r2SCAN predicts that Gd3InO [Pm-3m] has a volume per atom of 22.8 A^3/atom. optB88-vdW predicts that TaVP2O10 [P4mm] (at 6 GPa) has a calculated band gap E_g of 1.44 eV. PET-MAD-S 1.6 (machine-learned potential) predicts that FrRb2Ag3Sb2 [R-3m] has an E_f of -0.41 eV/atom. vdW-DF3-opt2 predicts that BaSrZn2Sn2 [P-3m1] has a DOS within ~0.2 eV of E_F of 0.258 states/eV per atom. CAM-B3LYP gives AgGaTe2 [I-42d] (at 1 GPa) a calculated band gap E_g of 3.54 eV. As measured, AgGaTe2 (chalcopyrite, I-42d) at ambient pressure has a band gap of 1.31 eV (300 K, direct). r2SCAN predicts that ZrVN2 [P3m1] (biaxially strained by +2% in the (0001) plane) has a cell length a of 3.192 Å, a lattice parameter c of 14.48 Å, a density ρ of 6.635 g cm⁻³, a mean nearest-neighbor separation of 2.178 Å, a minimum distance from Zr to its nearest neighbors of 2.228 Å and a longest Zr bond length in the first coordination shell of 2.290 Å. r2SCAN+SOC gives SrMgAg2In2 [P-3m1] ((0001) biaxial strain, ε_∥ = +1%, ε_⊥ = 0) a DOS within ~0.2 eV of E_F of 0.398 states/eV per atom and an average in-plane stress (tensile positive) of 1.472 GPa. MACE-MPA-0 (machine-learned potential) gives CuZnSi2O6 [P3m1] a c11 of -95.87 GPa, a c12 of 495.5 GPa, a c13 of 128.7 GPa, a c33 of 373.6 GPa and a c44 of -69.95 GPa. r2SCAN gives Sc3Pb7 [Cmmm] an E_f of -0.28 eV/atom. LDA gives Mg3Zn4Te7 [Cm] a directional harmonic mean hole mass ⟨1/m_h*⟩⁻¹ of 0.260 m_0. HSE06+D3(BJ) predicts that HfTeSe4 [C2/m] has a calculated E_g^dir of 0.895 eV and a directional harmonic mean hole mass ⟨1/m_h*⟩⁻¹ of 0.151 m_0. r2SCAN predicts that Pt8Al [I4/mmm] has a DOS within ~0.2 eV of E_F of 0.861 states/eV per atom. PBEsol gives AgInSe2 (silver indium selenide) [R-3m] (+1.2% shear, axes [0001] and [11-20]) a DOS within ~0.2 eV of E_F of 0.367 states/eV per atom, an average Fermi velocity of 4.651 10⁵ m/s, an energy difference ΔE with respect to the unstrained lattice of 0.128 meV per atom and a stress in shear of 0.189 GPa. LDA predicts that CSe2 (carbon diselenide) [Pnma] has a directional harmonic mean hole mass ⟨1/m_h*⟩⁻¹ of 1.103 m_0. rev-vdW-DF2 gives Fe2AsI [R3m] (at 3 GPa) a net spin moment of 0.49 μB per atom. HISS gives Nb5Ge [P-62m] a DOS within ~0.2 eV of E_F of 0.582 states/eV per atom. PET-MAD-S 1.6 (machine-learned potential) predicts that Cs2MgSnTe4 [I-42m] (remark: without LO-TO splitting) has an ω_max(Γ) of 251 cm^-1. SevenNet-l3i5 (machine-learned potential) predicts that Sc4C3 [I-43d] (biaxially strained by -0.8% in the (110) plane) has a volume per atom of 13.4 A^3/atom. r2SCAN+rVV10 gives B2 MnNi (remark: doubtful: the cell's symmetry or starting geometry may have kept it from a lower structure) a volume per atom of 12.1 A^3/atom. Experiment gives it a volume of 13.23 Å³/atom (diffraction). r2SCAN predicts that InB3P3As [Cm] (-1% biaxial strain in the (001) plane) has a calculated band gap E_g of 0.00 eV. BEEF-vdW gives Fe2S3 (iron(III) sulfide) [R-3] a volume per atom of 14.8 A^3/atom. HSE06 predicts that LaScPtNiZn4 [Amm2] has a DOS within ~0.2 eV of E_F of 0.342 states/eV per atom. PBEsol gives Ba4Zr3TiO12 [P4/mmm] (remark: doubtful) a directional harmonic mean hole mass ⟨1/m_h*⟩⁻¹ of 1.392 m_0. SCC-DFTB+LJ (tight binding) gives C25H23NS [C2] a calculated band gap E_g of 2.22 eV. mBEEF gives Hf5N4 [I4/m] (biaxially strained by -2.4% in the (110) plane) a calculated band gap E_g of 0.00 eV. HSE06 predicts that CrCu7 [Fm-3m] has a lowest zone-centre optic mode frequency (negative when imaginary) of 97.16 cm^-1. HSE06 predicts that Na5H4F [R-3m] ((0001) biaxial strain, ε_∥ = +1%, ε_⊥ = 0) has a calculated band gap E_g of 4.73 eV. PET-OMat-S (machine-learned potential) predicts that Co3Sn2AgIn2 [R3m] has a lowest zone-centre optic mode frequency (negative when imaginary) of 60.10 cm^-1. HSE06 gives CdSnCl6 [R-3] a cell length a of 6.385 Å, a lattice parameter c of 17.40 Å, a density ρ of 3.599 g cm⁻³ and a mean nearest-neighbor separation of 2.477 Å. HSE06 gives Li7TaO6 [R3] ((10-10) biaxial strain, ε_∥ = +1%, ε_⊥ = 0) (remark: doubtful) an electron effective mass of 2.41 m_0. PET-OMat-S (machine-learned potential) predicts that Zn4SSe2Te [C222] has a lowest zone-centre optic mode frequency (negative when imaginary) of 53.81 cm^-1. r2SCAN predicts that CrMoO6 [P4/mmm] (pressurized to 7.5 GPa) has a cell length a of 3.676 Å, a lattice parameter c of 7.293 Å, a density ρ of 4.110 g cm⁻³, a mean nearest-neighbor separation of 1.813 Å, a minimum distance from Mo to its nearest neighbors of 1.838 Å and a longest Mo bond length in the first coordination shell of 1.875 Å.